First-principles data

monoclinic Pt2PdNiGe4 [Pm], -1.5% axial strain in the [001] direction
functional: GGA-PBEsol
theoretical E_g: 0.00 eV

monoclinic ordered In0.25Al0.75P0.5As0.5 [Pm], (001) biaxial strain, ε = +0.8%
functional: MS2
theoretical E_g: 1.39 eV

orthorhombic Mg3PAs [Pmm2]
functional: HSEsol
theoretical E_g: 1.84 eV

trigonal Sc3C2F [P-3m1], P-3m1 chemical order, 17% hetero-pairs
functional: DFT-LDA
theoretical E_g: 0.00 eV

Cs4Cr2S5 [Cm]
functional: GGA-PBEsol
theoretical E_g: 0.42 eV

rhombohedral ordered In0.5Al0.5P [R3m], at the lattice parameters of GaAlP2
functional: HSE06@PBE
theoretical E_g: 1.86 eV
measured: In0.5Al0.5P (alloy, F-43m): smallest direct gap = 2.61 eV (film, 6e+17 carriers per cm³, p-type cladding layer in laser structure, photoreflectance)

rhombohedral ordered Sc0.8Al0.2N [R-3m]
functional: SCAN
theoretical E_g: 0.55 eV

MgSnSeTe [Ima2]
functional: HSE06@PBE
theoretical E_g: 0.63 eV

monoclinic ordered In0.25Ga0.75As0.75Sb0.25 [Cm], +4.5% axial strain in the [001] direction
functional: r2SCAN meta-GGA
theoretical E_g: 0.00 eV

cubic Be2HfCo [Fm-3m]
functional: GGA-PBEsol
theoretical E_g: 0.00 eV

rhombohedral ordered In0.5Ga1.5O3 [R3]
functional: HSE06@PBE
theoretical E_g: 4.05 eV
measured: In0.5Ga1.5O3 (alloy): band gap = 4.55 eV (film)

filled skutterudite LaFe4P12, -2.4% axial strain in the [111] direction
functional: TPSS
theoretical E_g: 0.00 eV
measured: unstrained LaFe4P12 (Im-3): band gap = 0 eV (a metal, no gap)

beta-quartz GeO2
functional: B3LYP
theoretical E_g: 5.47 eV
measured: GeO2 (rutile, P42/mnm): band gap = 4.68 eV (10 K, optical absorption)

hexagonal NiSe [P6_3mc]
functional: DFT-LDA
theoretical E_g: 0.00 eV

monoclinic MnCoCl2Br2 [C2/m]
functional: r2SCAN0
remark: not the ground state
theoretical E_g: 4.46 eV

monoclinic In3Sb3SeTe8 [Cm], (001) biaxial strain, ε = +1.6%
functional: PBE+D3(BJ)
theoretical E_g: 0.00 eV

LaGa3B4O12 [R32]
functional: HSE06 hybrid DFT
theoretical E_g: 6.19 eV

MgZnTe2 [R3m], at 1 GPa
functional: GGA-PBEsol
theoretical E_g: 1.39 eV

monoclinic ordered In0.8Al0.2As [Cm], +3% axial strain in the [010] direction
functional: WC
remark: doubtful: the gap is so narrow that the bands may be crossed or inverted
theoretical E_g: 0.02 eV

SrTiO3 [Amm2], +2% biaxial strain in the (010) plane, other dimensions held
functional: HSEsol
theoretical E_g: 3.54 eV
measured: SrTiO3 (perovskite): band gap = 3.2 eV (n-type anode, band-gap light photon energy)

rhombohedral PbZn4Se3Te2 [R3m]
functional: r2SCAN meta-GGA
theoretical E_g: 0.00 eV

SnSi3CGe3 [Cm], -1.5% biaxial strain in the (001) plane
functional: GGA-PBEsol
theoretical E_g: 0.00 eV

α-Li3Sb, at 3 GPa
functional: HSE06@PBE
theoretical E_g: 0.78 eV
measured: Li3Sb (hexagonal, P63/mmc): band gap = 1.0 eV (n-type)

rhombohedral In2Ga5P7 [R3m], (0001) biaxial strain, ε = -1.5%
functional: DFT-LDA
theoretical E_g: 0.60 eV

tetragonal Al3PAs2 [I-4m2], at the lattice parameters of Ga3PAs2
functional: HSE06 hybrid DFT
theoretical E_g: 2.07 eV

rhombohedral ordered MgSn0.5Si0.5O3 [R3], at the lattice parameters of Mg2GeSiO6
functional: GGA-PBE
theoretical E_g: 3.96 eV

2H-MoTe2 [P63/mmc], +2% uniaxial strain along [11-20], other dimensions held
functional: MS2
theoretical E_g: 0.81 eV
measured: unstrained MoTe2 (P63/mmc): band gap = 1.0 eV (indirect, bulk)

monoclinic SnWO5 [Pm], (001) biaxial strain, ε = -1.6%
functional: GGA-PBEsol
theoretical E_g: 0.76 eV

orthorhombic BC2N [Pmm2], -2.25% biaxial (100) strain at constant perpendicular cell length
functional: HSE06@PBE
theoretical E_g: 2.91 eV
measured: unstrained BC2N (phase not stated): band gap = 2.0 eV

orthorhombic Ba3TaTi2O9 [Cmmm], +1% axial strain in the [001] direction
functional: GGA-PBEsol
theoretical E_g: 0.00 eV

BiSbGa2Te6, isolated sheet
functional: GLLB-SC
theoretical E_g: 0.88 eV

trigonal ordered Sn0.5Ge0.5S2 [P-3m1]
functional: HSE06@PBE
theoretical E_g: 1.36 eV